Calculated properties

Within r2SCAN, a neutral Si-on-Ge antisite defect (site 2 of 3) in ordered Ge₁.₅Si₁.₅N₄ in No. 9 (28 atoms per supercell, pure elements as reference) is found to have a defect formation enthalpy ΔHf of -2.46 eV.

The (110) surface of WSnS2Te2 in Imm2 (5.4 Å film) was studied in revPBE, where its electron affinity (EA) equals 4.46 eV.

Within PBEsol, a neutral Bi interstitial in CaZnBiF in P4/nmm (32-atom cell, from the pure elements) (remark: doubtful) is found to have a defect formation enthalpy ΔHf of 2.67 eV.

In2AlGaS6 in R3 was studied in PBEsol, where its aggregate compressional wave velocity VP equals 5.537 km/s, its polycrystalline shear wave velocity equals 2.732 km/s and its θD from elastic constants equals 338.1 K.

A (101) slab of α-cristobalite-like CO₂ (9.9 Å slab) was studied in HSE03, where its theoretical Eg equals 6.37 eV.

A Co-for-Si substitution (next to 2 C) in Si₃C in No. 115 (sublattice concentration 1/24) was studied in r2SCAN, where its D(E) averaged from about 0.4 eV below to about 0.4 eV above EF equals 0.181 states/eV per atom, its spin polarisation in the vicinity of the Fermi level equals -19.71 %, its total magnetic moment per cell equals 1.445 μ_B and its maximum spin magnetic moment on a single atom equals 1.210 μ_B.

A (001) slab of β-Sn in No. 141 (12.1 Å slab) was studied in PBE, where its avg. NN distance rNN equals 3.092 Å, its z_max − z_min of the slab's atomic positions equals 10.71 Å and its shortest interatomic distance equals 3.029 Å.

A (001) slab of W₂Mo in No. 139 (18.9 Å slab) was studied in WC (remark: doubtful: it includes the strain energy of another functional's geometry), where its surface formation energy equals 4.30 J/m^2.

A (11-20) slab of ordered GaTe₀.₅Se₀.₅ in No. 166 (5.9 Å slab) was studied in PBE+D3(BJ), where its vacuum work function equals 4.59 eV.

Within PBE, a (110) slab of chalcopyrite CuGaSe₂ (3.9 Å slab) (remark: doubtful: it includes the strain energy of another functional's geometry) is found to have a surface formation energy of 0.24 J/m^2.

The (001) surface of ZnWO4 in P2/c (7.5 Å film) was studied in PET-MAD-S 1.6 (machine-learned potential), where its surface formation energy equals 1.19 J/m^2.

When bulk HfO2 (P21/c) is measured, the band gap is 5.9 eV. Within PBEsol, a (100) slab of HfO₂ in No. 29 (5.2 Å slab) is found to have a theoretical Eg of 4.14 eV.

A (11-20) slab of NbVN₂ in No. 156 (4.6 Å slab) was studied in PBEsol, where its vacuum work function equals 3.66 eV.

A (10-10) slab of MoIr in No. 166 (4.7 Å slab) was studied in r²SCAN+rVV10 (remark: doubtful: it includes the strain energy of another functional's geometry), where its surface formation energy equals 3.10 J/m^2.

A Ga-for-Ge substitution in GeSc₂Te₄ in No. 119 (sublattice concentration 1/5) was studied in PBEsol, where its substitutional energy equals -0.09 eV.

Within HSE06@PBE, a (11-20) slab of Ga₂S₃ in No. 167 (9.3 Å slab) is found to have an electron affinity (EA) of 5.45 eV.

CuGaAl in No. 216 was studied in LDA (remark: doubtful: it includes the strain energy of another functional's geometry), where its heat of formation equals -0.17 eV per atom.

Within LDA, a (11-20) slab of ordered In₀.₅Al₀.₅As in No. 156 (10.4 Å slab) is found to have a VBM depth below vacuum of 5.24 eV.

Within PBEsol, Ge substituting for B in a sheet of BN (1 in 16) (remark: doubtful) is found to have an electron affinity (EA) of 4.24 eV.

Within vdW-DF2, Mg2CdZn3O6 in R3 is found to have a bulk modulus B of 106 GPa.

As measured, SnO2 (P42/mnm) has a band gap of 3.5 eV (approximate). anatase-type SnO₂ was studied in HSE06, where its theoretical largest energy gap near the Fermi level equals 3.388 eV and its theoretical gap between the highest occupied and lowest unoccupied levels equals 3.388 eV.

A (10-10) film of MnPdGe (about 10 Å thick, with Pt for the outermost Pd) was studied in RPBE, where its magnetic moment equals 1.21 μB per atom.

A sheet of ZrPt₂Se₃Te₃ in No. 8 (1L nanosheet) was studied in r²SCAN+D3(BJ) (remark: doubtful), where its electron affinity (EA) equals 4.45 eV.

A (11-20) slab of Ga₃P₂As in No. 156 (7.8 Å slab) was studied in HSE06@PBE, where its electron affinity (EA) equals 3.86 eV.

Within HSE06@PBE, a sheet of Bi2Sb2Se3Te3 in C2/m (1 layer) is found to have a theoretical Eg of 1.08 eV.

ZrGeO4 in I41/a was studied in PBEsol, where its heat of formation equals -2.65 eV per atom.

A neutral O vacancy in rutile MoO2 in P42/mnm (24-atom cell, O-rich) was studied in LDA (remark: doubtful: it includes the strain energy of another functional's geometry), where its defect formation enthalpy ΔHf equals 4.62 eV.

A sheet of 1T-SnSe₂ in No. 164 (4L) was studied in PBE+D3(BJ), where its VBM depth below vacuum equals 5.85 eV.

Within PBEsol, a (11-20) slab of Ga₂AuBi₃ in No. 191 (5.4 Å slab) is found to have an avg. NN distance rNN of 2.794 Å, a z_max − z_min of the slab's atomic positions of 3.122 Å and a shortest interatomic distance of 2.675 Å.

Within PBE, a Ge-for-B substitution in a sheet of BP (sublattice concentration 1/16) is found to have an a of 3.228 Å, a vertical height h between the lowest and highest atoms of 1.558 Å, an average nearest-neighbor distance at the 3-coordinate dopant site of 2.334 Å and a relative change in area per atom of 0.779 %.

A (10-10) film of Ti₂O (around 10 angstroms thick, outermost titanium swapped out for cobalt) was studied in PBEsol+U, where its magnetic moment equals 0.21 μB per atom.

Within PBEsol, ordered HgAl₁.₅In₀.₅Se₄ in No. 5 is found to have an atomic volume of 26.0 Å3/atom.